{"compound": "GeHgI4", "system": "2D form", "method": "GLLB-SC", "computed band gap [eV]": 1.58}
{"compound": "InTe", "space_group": "C2/m", "system": "fixed InSe cell", "method": "PBEsol+D3(BJ)", "computed band gap [eV]": 0.00, "experiment": "unstrained InTe (I4/mcm): band gap 0.22 eV (polycrystal, optical absorption)"}
{"compound": "wurtzite SiGe", "space_group": "P63mc", "method": "DFT-PBEsol", "computed band gap [eV]": 0.34, "experiment": "Si0.5Ge0.5 (alloy, amorphous): optical gap 1.43 eV (film, hydrogenated a-Si,Ge:H, about 50 at.% Ge, magnetron sputtered, Tauc plot)"}
{"compound": "α-MnO4S", "system": "antiferromagnetic order between adjacent (001) planes", "method": "r2SCAN+rVV10", "computed band gap [eV]": 3.69}
{"compound": "Mo3S8W", "space_group": "Imm2", "method": "optB88-vdW", "computed band gap [eV]": 0.93}
{"compound": "cubic F3Sc", "method": "GW (G0W0 from PBE)", "computed band gap [eV]": 10.92}
{"compound": "NdTe", "space_group": "Fm-3m", "method": "hybrid DFT (HSE06)", "computed band gap [eV]": 0.00}
{"compound": "Ge2NBr", "space_group": "Pmn21", "method": "HSE06@PBE", "computed band gap [eV]": 1.29}
{"compound": "NbO5Ta", "space_group": "Pmn21", "method": "HSE06@PBE", "computed band gap [eV]": 3.93}
{"compound": "TaCrN2", "space_group": "P-3m1", "system": "on the lattice of TaMoN2", "method": "DFT (r2SCAN)", "computed band gap [eV]": 0.00}
{"compound": "H4Pb2CuO4Cl2", "space_group": "P4mm", "system": "+2% biaxial strain in the (001) plane, other dimensions held", "method": "DFT-PBEsol", "remark": "doubtful: the gap is so narrow that the bands may be crossed or inverted", "computed band gap [eV]": 0.13}
{"compound": "Ge2Si3Sn", "space_group": "Imm2", "system": "uniaxial strain ε = -1.6% along [100]", "method": "PBE0", "remark": "doubtful: the step to a band edge, which was taken from another method's bands, may not hold here", "computed band gap [eV]": 1.51}